Simulation summary

| compound | space group | system | method | remark | result | lab value |
|---|---|---|---|---|---|---|
| Bi2Sn2Te5 | P-3m1 | holes | r2SCAN + SOC | The undoped crystal's own electrons and holes change the coefficient by 10 μV/K or more up to 10¹⁹ per cm³ at 300 K, up to 10²⁰ at 600 K and up to 10²⁰ at 900 K, and the second set's often at heavier doping and lower temperature too. Those values hang on the overlap, and on giving electrons and holes the same relaxation time. r2SCAN can close a real gap. HSE06 gives these bands no gap | thermoelectric power at 600 K and a carrier density of 1e+18 cm⁻³ 116 μV/K; thermoelectric power at 600 K and a carrier density of 1e+19 cm⁻³ 126 μV/K; thermoelectric power at 600 K and a carrier density of 1e+20 cm⁻³ 165 μV/K; thermoelectric power at 600 K and a carrier density of 1e+21 cm⁻³ 73 μV/K | - |
| rubidium dysprosium double sulfate | Pnna | - | r2SCAN meta-GGA | - | mean force-constant self-term for Rb 32 N/m; mean force-constant self-term for Dy 215 N/m; mean force-constant self-term for S 1242 N/m; mean force-constant self-term for O 365 N/m | - |
| C6H10N4O8S2Zn | P-1 | - | r2SCAN+rVV10 | - | shortest Zn–O distance 2.09 angstrom | - |
| HfZnPN | R-3m | - | HSE06 + SOC | - | ni(600 K) 4e+16 per cm³; ni(900 K) 9.5e+17 per cm³ | - |
| Nd2Mn3Sb4S12 | P-1 | - | r2SCAN and PBEsol+U | - | vibrational frequency with the highest IR intensity 138 cm-1; IR intensity of the most intense mode 1941 km/mol; total infrared absorption intensity 13298 km/mol; maximum polar LO phonon wavenumber 340 cm-1 | - |
| BaZnCr2O8 | R-3 | at 300 K | r2SCAN meta-GGA | - | frequency ω at which the normalized cumulative κL reaches 50% 48 cm-1; frequency ω at which the normalized cumulative κL reaches 90% 165 cm-1 | - |
| Y2CrO6 | C2/c | electrons | HSE06 + SOC | - | thermoelectric power at 600 K and a carrier density of 1e+18 cm⁻³ -797 μV/K; thermoelectric power at 600 K and a carrier density of 1e+19 cm⁻³ -599 μV/K; thermoelectric power at 600 K and a carrier density of 1e+20 cm⁻³ -402 μV/K; thermoelectric power at 600 K and a carrier density of 1e+21 cm⁻³ -212 μV/K | - |
| MgAlO(PO4) | P2_1/c | - | r2SCAN meta-GGA | - | energy above the ground-state hull 2 meV/atom; crystal binding energy relative to isolated atoms 5.81 eV atom⁻¹; crystallographic density Dx 2.78 g/cc | MgAlO(PO4) (α, monoclinic): density = 2.708 g/cm³ (298 K, calculated from X-ray cell) |
| HfP2S6 | Fdd2 | holes | r2SCAN + SOC | - | thermoelectric power at 300 K and a carrier density of 1e+18 cm⁻³ 675 μV/K; thermoelectric power at 300 K and a carrier density of 1e+19 cm⁻³ 477 μV/K; thermoelectric power at 300 K and a carrier density of 1e+20 cm⁻³ 280 μV/K; thermoelectric power at 300 K and a carrier density of 1e+21 cm⁻³ 90 μV/K | - |
| Na2CoSe2 | Ibam | - | r2SCAN meta-GGA | - | r.m.s. amplitude of vibration of selenium parallel to the a axis at 298 K 0.142 angstrom; root-mean-square displacement of selenium atoms along b at 298 K 0.132 angstrom; root-mean-square displacement of selenium along the c axis at 298 K 0.120 angstrom | - |
| Sr3Mo2N6 | Imm2 | at 300 K | r2SCAN meta-GGA | - | κ-weighted median phonon group velocity for transport along the most conductive direction 2.7 km/s; median lifetime of the phonons responsible for heat conduction along the easiest heat-flow direction 7.2 ps | - |
| aluminium trifluoride | Im-3 | - | r2SCAN meta-GGA | - | vibrational frequency with the highest IR intensity 655 cm-1; IR intensity of the most intense mode 828 km/mol; total infrared absorption intensity 1478 km/mol; maximum polar LO phonon wavenumber 807 cm-1 | - |
| Na3SiO3(OH)·H2O | P2_1/c | - | r2SCAN meta-GGA | without LO-TO splitting | top zone-centre optical mode 3156 cm-1 | - |
| SrAu2SnS4 | I222 | electrons | HSE06 + SOC | - | thermoelectric power at 900 K and a carrier density of 1e+18 cm⁻³ -526 μV/K; thermoelectric power at 900 K and a carrier density of 1e+19 cm⁻³ -330 μV/K; thermoelectric power at 900 K and a carrier density of 1e+20 cm⁻³ -153 μV/K; thermoelectric power at 900 K and a carrier density of 1e+21 cm⁻³ -62 μV/K | - |
| Mg3In2F8 | C2/m | electrons | HSE06 + SOC | - | thermoelectric power at 900 K and a carrier density of 1e+18 cm⁻³ -716 μV/K; thermoelectric power at 900 K and a carrier density of 1e+19 cm⁻³ -517 μV/K; thermoelectric power at 900 K and a carrier density of 1e+20 cm⁻³ -320 μV/K; thermoelectric power at 900 K and a carrier density of 1e+21 cm⁻³ -132 μV/K | - |
| bismuth scandium oxide | Pnma | - | r2SCAN meta-GGA | - | vibrational frequency with the highest IR intensity 287 cm-1; IR intensity of the most intense mode 584 km/mol; total infrared absorption intensity 5536 km/mol; maximum polar LO phonon wavenumber 657 cm-1 | - |
| double perovskite NaBa2ReO6 | - | - | r2SCAN meta-GGA | - | atomic volume 14.3 Å³/atom | volume = 14.18 Å³/atom (diffraction) |
| BaTa2N4 | Cc | - | r2SCAN meta-GGA | signs depend on the cell's orientation | d31 34.7 pC/N; d32 -19.3 pC/N; d33 -41.8 pC/N; d35 -10.9 pC/N | - |
| InAlSb2 | R3m | - | r2SCAN+rVV10 and r2SCAN | signs depend on the cell's orientation | d15 2.2 pC/N; d22 1.0 pC/N; d31 0.6 pC/N; d33 -1.1 pC/N | - |
| CuInCr4Se8 | F-43m | at 600 K | r2SCAN meta-GGA | - | 50% thermal conductivity accumulation frequency at 100 nm grain size 52 cm-1; 90% thermal conductivity accumulation frequency at 100 nm grain size 118 cm-1 | - |
| stannite Cu2HgSiTe4 | I-42m | - | r2SCAN+rVV10 | - | root-mean-square displacement of Cu along one axis at 298 K 0.133 angstrom; root-mean-square displacement of Hg along one axis at 298 K 0.150 angstrom; root-mean-square displacement of Si along one axis at 298 K 0.101 angstrom; root-mean-square displacement of Te along one axis at 298 K 0.108 angstrom | - |
| BaHgO2 | R-3m | - | r2SCAN meta-GGA | - | εs 7.9 | - |
| LaCoC2 | Cc | - | r2SCAN meta-GGA | - | axial strain εa (%) at a volume strain of 1% 0.36; relative change in lattice constant b (%) for a volume expansion of 1% 0.37; percentage lattice strain Δc/c at 1% volume dilatation 0.27 | - |
| Rh(SO4)F | P-1 | - | r2SCAN meta-GGA | - | energy above the ground-state hull 0.0 meV/atom; crystal binding energy relative to isolated atoms 4.28 eV atom⁻¹; crystallographic density Dx 4.43 g/cc | - |